C15 YbIr2: calculated and measured properties

### Lattice constant a
| source | value | notes |
|---|---|---|
| measured | 7.47 Å | diffraction |
| measured | 7.477 Å | MgCu2 type (C15) |
| r2SCAN meta-GGA | 7.471 Å | calculated |

### Volume
| source | value | notes |
|---|---|---|
| measured | 17.37 Å³/atom | diffraction |
| measured | 17.42 Å³/atom | diffraction |
| SevenNet-l3i5 (machine-learned potential) | 17.85 Å³/atom | calculated |
| SCAN | 16.52 Å³/atom | calculated |
| DFT (PBE) | 17.94 Å³/atom | calculated |
| r2SCAN meta-GGA | 17.57 Å³/atom | calculated |
| r²SCAN-L | 17.7 Å³/atom | calculated |